Computed values

According to r²SCAN, B2 cobalt monoaluminide (No. 221) has a lattice constant a of 2.821 Å. Measurements on it find a = 2.86 Å.

At the HSE level, the (100) surface of SrPd2Sb (Pnma) (7.8 Å film) shows a work function Φ of 4.2 eV.

According to rev-vdW-DF2, neutral V_Se (site 7 of 8) in Pt1 Se8 Sn1 Ta2 (No. 156) (36-site supercell) has a near-Fermi-level density of states (DOS, window half-width ≈ 0.4 eV) of 0.348 states/eV per atom.

At the PET-OMat-S (machine-learned potential) level, Br4 Cl2 Ru1 Tl2(001) (No. 12) (17.5 Å thick layer) shows a γ_surf of 0.0 J m⁻².

According to B3PW91, Tl2LiAgIBrCl2 (Pmm2) has a calculated band gap of 3.4 eV.

According to r²SCAN, Ag2 Ba1 Se2 Si1 Te2(110) (No. 42) (14.5 Å thick layer) has a γ_surf of 0.2 J m⁻².

According to r2SCAN+SOC, Ca1 Ga2 Ni1(110) (No. 63) (11.2 Å thick layer) has a near-Fermi-level density of states (DOS, window half-width ≈ 0.2 eV) of 0.474 states/eV per atom.

At the HSE level, Sb_P (site 2 of 4) in As1 Ga1 In2 P2 (No. 8) (substituted fraction x = 1/12) (remark: doubtful: it includes the strain energy of another functional's geometry) shows a substitutional energy of 0.7 eV.

According to r²SCAN, W_Ta in barium metatantalate (No. 12) (substituted fraction x = 1/12) has a calculated largest Eg near the Fermi energy of 3.155 eV and a calculated HOMO-LUMO energy gap ΔEHL of 0.881 eV. When undoped BaTa2O6 (orthorhombic) is measured, the band gap is 4.1 eV.

At the r²SCAN level, B1 Cr1 W1(100) (No. 62) (8.8 Å thick layer) shows a mean nearest-neighbor separation of 2.188 Å, a distance between the top and bottom atomic planes of the slab of 8.211 Å and a closest atom–atom distance of 2.088 Å.

According to r²SCAN, Cd5STe4 (C2/m) has a near-Fermi-level density of states (DOS, window half-width ≈ 0.4 eV) of 0.275 states/eV per atom.

At the SG4 level, Mg1 Rh3 V2 (No. 123) (remark: doubtful: it includes the strain energy of another functional's geometry) shows a formation energy from the elements of -0.4 eV per atom.

According to vdW-DF2, Bi_Cd in Cd1 S4 Yb2 (No. 141) (substituted fraction x = 1/4) has a substitutional energy of 1.9 eV.

According to GGA-PBEsol, Ag1 O8 Pd4(110) (No. 12) (10.4 Å thick layer) has a calculated band gap of 0.0 eV.

According to PBEsol+SOC, a (001) film of Ba2CoN2 (about 13 Å thick (on the ordered crystal's own axes), with P for the outermost N) has a calculated band gap of 0.0 eV.

At the TM level, Ag3 In1(001) (No. 59) (5.1 Å thick layer) shows a work function Φ of 4.4 eV.